Calculated properties

Within DFT-r2SCAN, V8MoRu2 (C2/m) is found to have a partial DOS of V 3d states at E_F per eV and V atom of 0.60, a partial DOS of Mo 4d states at E_F per eV and Mo atom of 0.22 and a partial DOS of Ru 4d states at E_F per eV and Ru atom of 0.18.
C8H9IO2 (Cmc21) was studied in r2SCAN+rVV10, where its mean atomic volume equals 10.7 Å³/atom. Measurements on it find a volume of 11.51 Å³/atom (296 K, diffraction).
CsFeSbF6 (P1) was studied in r2SCAN+U, where its magnetic moment per atom equals 0.44 Bohr magnetons per atom.
Ti6Al2N (P-3m1) was studied in DFT-r2SCAN, where its electron population outside the atomic regions per formula unit equals 0.04.
Within DFT-r2SCAN, WNi2Rh (Pmmn) is found to have an electric field gradient V_zz at Rh of 7.41 ×10²¹ V/m² and a (V_xx − V_yy)/V_zz at the Rh site of 0.59.
Within DFT-r2SCAN, Ca7Tl2PbN2 (Cmmm) is found to have a C_abs/V of a small sphere in water (400–700 nm) of 18 μm²/μm³ and a C_abs/V of a small sphere in water (700–1350 nm) of 8.9 μm²/μm³.
Within r2SCAN+U, SrLaNiO4 (I4mm) is found to have a computed electronic band gap of 0.00 eV.
type-II clathrate elemental silicon was studied in DFT-r2SCAN, where its single-crystal elastic constant C11 equals 150 GPa, its single-crystal elastic constant C12 equals 48.9 GPa and its single-crystal elastic constant C44 equals 49.6 GPa.